Experiment gives unstrained SnSe2 (CdI2 type, P-3m1) a smallest direct gap of 1.62 eV (single crystal, 300 K, forbidden direct transitions, optical absorption edge). Within GAM, CdI2-type SnSe₂ (+1.5% axial strain in the [1-100] direction) is found to have a computed smallest valence-to-conduction band gap at the same k-point of 1.057 eV. Within B3LYP, BiSb₃O₈ (C2, #5) (+3% isotropic strain within the (001) plane) is found to have a computed smallest valence-to-conduction band gap at the same k-point of 3.999 eV. NaAlSe₂ (C2, #5) (+2.4% axial strain in the [010] direction) was studied in RS-DDH, where its computed smallest valence-to-conduction band gap at the same k-point equals 5.087 eV. Ba₂AuO₂Cl (R-3m, #166) (-1% isotropic strain within the (11-20) plane) was studied in DSH+SOC, where its computed smallest valence-to-conduction band gap at the same k-point equals 4.951 eV. SnZrF6 (R-3) was studied in HSE, where its computed smallest valence-to-conduction band gap at the same k-point equals 5.565 eV. Within DD-r2SCANH, CaO₂ (Cmcm, #63) is found to have a computed smallest valence-to-conduction band gap at the same k-point of 6.921 eV. Sc₇GaN₈ (I4/mmm, #139) was studied in LDA (remark: doubtful: the gap is so narrow that the bands may be crossed or inverted), where its computed smallest valence-to-conduction band gap at the same k-point equals 0.042 eV. Within r²SCAN, PbPtO4 (P2/m) is found to have a computed smallest valence-to-conduction band gap at the same k-point of 0.958 eV. LT-TiPtGe (+1.5% isotropic strain within the (110) plane) was studied in HSE, where its computed smallest valence-to-conduction band gap at the same k-point equals 2.406 eV. PbZrO3 (P21/m) (at 4 GPa) was studied in DD-RSH-CAM, where its computed smallest valence-to-conduction band gap at the same k-point equals 4.564 eV. Within HLE16, BiTeF (P3m1, #156) (+1.6% axial strain in the [11-20] direction) is found to have a computed smallest valence-to-conduction band gap at the same k-point of 1.645 eV. HgZn7S6Te2 (P3m1) (+3% biaxial strain in the (0001) plane, other dimensions held) was studied in GW (G0W0@r2SCAN), where its computed smallest valence-to-conduction band gap at the same k-point equals 1.167 eV. Sr₆SnO₈ (Fm-3m, #225) was studied in HSE, where its computed smallest valence-to-conduction band gap at the same k-point equals 4.045 eV. In the lab, unstrained HgBr2 (Cmc21) shows a band gap of 3.6 eV. Within HSE, HgBr2 (P3m1) (on the lattice of CdBr2) is found to have a computed smallest valence-to-conduction band gap at the same k-point of 2.449 eV. AlSnTe₃ (P-31m, #162) was studied in r2SCAN+rVV10+SOC, where its computed smallest valence-to-conduction band gap at the same k-point equals 0.832 eV. Within GW (G0W0@HSE06), Cu2MgGeS2Te2 (Fmm2) (on the lattice of Cu2CdGeS2Te2) is found to have a computed smallest valence-to-conduction band gap at the same k-point of 1.119 eV. As measured, Sr2Nb2O7 (Cmc21) has an optical gap of 3.87 eV (at an unstated temperature, by diffuse reflectance, on a powder). Sr₂Nb₂O₇ (C2/m, #12) (keeping the Ca₂Nb₂O₇ lattice) was studied in vdW-DF-cx, where its computed smallest valence-to-conduction band gap at the same k-point equals 4.102 eV. thortveitite-type Sc₂Si₂O₇ ((100) biaxial strain, ε_∥ = +3%, ε_⊥ = 0) was studied in DD-RSH-CAM, where its computed smallest valence-to-conduction band gap at the same k-point equals 8.585 eV. Experimentally, Ga4PAs3 (alloy, F-43m) has a band gap of 1.72 eV (film, photoluminescence). Within HSE, Ga₄PAs₃ (P-4m2, #115) is found to have a computed smallest valence-to-conduction band gap at the same k-point of 1.716 eV. MgGeAs₂O₈ (C2/m, #12) (keeping the MgGeP₂O₈ lattice) was studied in DD-RSH-CAM, where its computed smallest valence-to-conduction band gap at the same k-point equals 6.562 eV. Pb₂HfOS₃ (Immm, #71) (keeping the Ba₂HfOS₃ lattice) was studied in MS1, where its computed smallest valence-to-conduction band gap at the same k-point equals 1.500 eV. Within HSE, K₂AcLuSe₄ (P2/m, #10) is found to have a computed smallest valence-to-conduction band gap at the same k-point of 3.006 eV. Bi₃S₃O₂ (I4/mmm, #139) was studied in HSE06+D3(BJ), where its computed smallest valence-to-conduction band gap at the same k-point equals 0.755 eV. Sr₂YInAg₂Se₆ (Cm, #8) was studied in HSE, where its computed smallest valence-to-conduction band gap at the same k-point equals 1.265 eV. Ga₃VO₇ (R3m, #160) (+2% isotropic strain within the (11-20) plane) was studied in HSE, where its computed smallest valence-to-conduction band gap at the same k-point equals 4.968 eV. Within HSE, RbMgP₃O₆ (R3, #146) is found to have a computed smallest valence-to-conduction band gap at the same k-point of 5.468 eV. Measurements on BaS (phase not stated) find a smallest direct gap of 3.94 eV (2 K, at X). Within HSE, BaS (P6₃/mmc, #194) is found to have a computed smallest valence-to-conduction band gap at the same k-point of 3.185 eV. Sr₂Ge (Fm-3m, #225) was studied in GGA-PBEsol, where its computed smallest valence-to-conduction band gap at the same k-point equals 0.258 eV. Within TM, Ba₂InBiO₆ (R-3, #148) is found to have a computed smallest valence-to-conduction band gap at the same k-point of 0.629 eV. Within PBEsol0, Pb₅S₃Se₂ (R-3m, #166) is found to have a computed smallest valence-to-conduction band gap at the same k-point of 1.106 eV. Within HSE, Cs2LiInCl6 (P-3m1) is found to have a computed smallest valence-to-conduction band gap at the same k-point of 5.099 eV. cubic Cs₂HfBr₆ was studied in DD-r2SCANH+SOC, where its computed smallest valence-to-conduction band gap at the same k-point equals 5.807 eV.